crystal & symmetry & functional & remark & result & observed \\
\hline
Bi$_3$AsSe$_3$ & #160 & HSE06 & - & calculated direct gap E$_g$^dir 0.13 eV; calculated band gap including spin-orbit coupling 0.10 eV; ρ$_{calc}$ 7.75 g/cc; E$_{compound}$ − E$_{competing}$ phases 26 meV per atom & - \\
Ba$_2$CaWO$_6$ & #87 & HSE06 & - & calculated direct gap E$_g$^dir 4.37 eV; calculated band gap including spin-orbit coupling 4.33 eV & optical gap = 3.6 eV (at room temperature, from the onset of optical absorption), band gap = 3.6 eV (powder, diffuse reflectance) \\
TiSnO$_4$ & #65 & HSE06 & - & calculated direct gap E$_g$^dir 3.43 eV & - \\
high-temperature GeS$_2$ & - & HSE06+D3 & - & calculated direct gap E$_g$^dir 3.50 eV; ρ$_{calc}$ 3.07 g/cc; E$_{compound}$ − E$_{competing}$ phases 13 meV per atom & density = 2.935 g/cm³ (α (high-temperature form)) \\
Mg$_3$SeS$_2$ & #164 & PBE0 & - & calculated direct gap E$_g$^dir 4.54 eV; ρ$_{calc}$ 3.24 g/cc; E$_{compound}$ − E$_{competing}$ phases 16 meV per atom & - \\
monoclinic Fe$_2$(SO$_4$)$_3$ & - & HSE06 & - & calculated direct gap E$_g$^dir 3.69 eV; ρ$_{calc}$ 3.13 g/cc; E$_{compound}$ − E$_{competing}$ phases -154 meV per atom & Fe2(SO4)3 (rhombohedral, R-3): density = 3.1 g/cm³ (298 K) \\
InSb$_3$S$_6$ & #11 & HSE06 & - & calculated direct gap E$_g$^dir 1.09 eV & - \\
GaAs & - & r2SCAN+rVV10 & - & calculated direct gap E$_g$^dir 1.03 eV & band gap = 1.43 eV (zincblende) \\
Ca$_2$CdAs$_2$ & #36 & HSE06 & - & calculated direct gap E$_g$^dir 1.57 eV; calculated band gap including spin-orbit coupling 1.51 eV & band gap = 1.0 eV (UV/vis absorption) \\
Dy$_3$GaO$_6$ & #36 & HSE06 & 4f levels left out & calculated direct gap E$_g$^dir 5.47 eV & - \\
Mg$_2$ZnTe$_2$S & #36 & HSE06 & - & calculated direct gap E$_g$^dir 3.15 eV; ρ$_{calc}$ 3.94 g/cc; E$_{compound}$ − E$_{competing}$ phases 68 meV per atom & - \\
Ca$_3$SnSe$_4$ & #166 & HSE06 & - & calculated direct gap E$_g$^dir 2.07 eV & - \\
BaLaGaO$_4$ & #19 & HSE06 & - & calculated direct gap E$_g$^dir 5.66 eV & - \\
Cu$_2$ZnSiTeSe$_3$ & #8 & HSE06 & - & calculated direct gap E$_g$^dir 1.34 eV & - \\
CaNb$_2$O$_4$ & #57 & r2SCANh & - & calculated direct gap E$_g$^dir 2.35 eV; ρ$_{calc}$ 5.52 g/cc; E$_{compound}$ − E$_{competing}$ phases -82 meV per atom & - \\
InSnS$_3$ & #148 & HSE06 & - & calculated direct gap E$_g$^dir 1.42 eV & - \\
beta-LiGaO$_2$ & - & HSE06 & - & calculated direct gap E$_g$^dir 5.09 eV; calculated band gap including spin-orbit coupling 5.09 eV & band gap = 5.2 eV, band gap = 5.6 eV (orthorhombic) \\
IrPTe & #61 & HSE06+D3 & - & calculated direct gap E$_g$^dir 1.75 eV; ρ$_{calc}$ 10.82 g/cc; E$_{compound}$ − E$_{competing}$ phases 50 meV per atom & - \\
GaGe$_2$As & #122 & HSE06 & - & calculated direct gap E$_g$^dir 0.64 eV & - \\
Ba$_2$InSbSe$_5$ & #36 & HSE06 & - & calculated direct gap E$_g$^dir 2.03 eV & - \\
F1 K1 O4 S1 Zn1 & C2/c, No. 15 & HSE06 & - & calculated direct gap E$_g$^dir 6.28 eV & - \\
Rb2BaO2 & P21/c & HSE06 & - & calculated direct gap E$_g$^dir 2.78 eV & - \\
ZnCr$_3$(SO$_4$)$_6$ & #146 & HSE06 & - & calculated direct gap E$_g$^dir 1.55 eV; ρ$_{calc}$ 3.10 g/cc; E$_{compound}$ − E$_{competing}$ phases 38 meV per atom & - \\
CdSc$_2$Se$_4$ & #227 & HSE06 & - & calculated direct gap E$_g$^dir 1.35 eV & - \\